Calculated properties

Within r²SCAN, B2 TiTc is found to have a volume per atom of 14.8 Å³/atom. Measurements on TiTc (Pm-3m) find a volume of 15.04 Å³/atom (diffraction). Within HSE, silicon diselenide (I-42d, No. 122) is found to have a volume per atom of 52.7 Å³/atom. Experiment gives SiSe2 (Ibam) a volume of 28.28 Å³/atom (diffraction). Within r2SCAN+rVV10, BaInNb<sub>2</sub>N<sub>5</sub> (Pna2<sub>1</sub>, No. 33) is found to have a volume per atom of 17.3 Å³/atom. ZrFe<sub>2</sub>Cu (P-4m2, No. 115) was studied in r²SCAN, where its volume per atom equals 14.2 Å³/atom. Within r²SCAN, Ag2HfIrO5 (P21/c) is found to have a volume per atom of 12.3 Å³/atom. Within r²SCAN, Mn<sub>3</sub>Ni (P6<sub>3</sub>/mmc, No. 194) is found to have a volume per atom of 13.0 Å³/atom. Zr<sub>3</sub>BN<sub>5</sub> (P2<sub>1</sub>/m, No. 11) was studied in r²SCAN, where its volume per atom equals 11.8 Å³/atom. Within optB86b-vdW, AuSe2 (P2/c) is found to have a volume per atom of 22.3 Å³/atom. Within r2SCAN+rVV10, Ag<sub>5</sub>S<sub>3</sub> (Amm2, No. 38) is found to have a volume per atom of 19.7 Å³/atom. Within r²SCAN, LiFe4N4 (P-4) is found to have a volume per atom of 10.3 Å³/atom. chalcopyrite magnesium silicon phosphide (I-42d, No. 122) was studied in HSE, where its volume per atom equals 20.8 Å³/atom. As measured, it has a volume of 20.65 Å³/atom (diffraction). Zr<sub>4</sub>Sb<sub>3</sub> (I-43d, No. 220) was studied in r²SCAN, where its volume per atom equals 23.0 Å³/atom.